Calculated properties

WNbSe4, sheet by GFN1-xTB (tight binding) (remark: doubtful: it relaxed to a cell whose proportions differ from the given one's by over 8%) => calculated band gap E$_g$ 0.00 eV
Ga$_3$Zr (space group #139) by PBEsol => D(E) averaged from about 0.2 eV below to about 0.2 eV above E$_F$ 0.279 states/eV per atom, mean magnitude of the group velocity on the Fermi surface 7.303 10⁵ m/s, ħω_p (directional average) 5.066 eV, ω$_p$ (basal plane) 5.214 eV, ħω_p,c 4.758 eV, directionally averaged resistivity–mean free path product 15.33 10⁻¹⁶ Ω m²
Co2PtAl (space group Pmmm) by PBE => D(E) averaged from about 0.2 eV below to about 0.2 eV above E$_F$ 1.139 states/eV per atom, mean magnitude of the group velocity on the Fermi surface 2.387 10⁵ m/s, spin polarization P close to the Fermi level -63.03 %, maximum local spin moment 1.175 μB
HfO$_4$Ti (space group #12), ε$_{biax}$ = -1.2% in the (001) plane by PBEsol => elastic strain energy 3.490 meV/atom, average of the two in-plane principal stresses (tension taken as positive) -3.431 GPa
hexagonal NiTe, ε$_{biax}$ = +1% in the (0001) plane by PW91 => cell volume per atom 19.1 Å³/atom; vs experimental value: unstrained NiTe (P63/mmc): volume = 18.45 Å³/atom (diffraction)
Fe3PbSn (space group R-3m) by PBE => D(E) averaged from about 0.2 eV below to about 0.2 eV above E$_F$ 0.568 states/eV per atom, maximum local spin moment 2.234 μB
AlN (space group #194) by PBE0@PBE => calculated band gap E$_g$ 3.64 eV; vs experimental value: AlN (wurtzite, P63mc): band gap = 6.2 eV (298 K)
CaCdF$_4$ (space group #123) by MS2 => conduction-band effective mass 0.50 m₀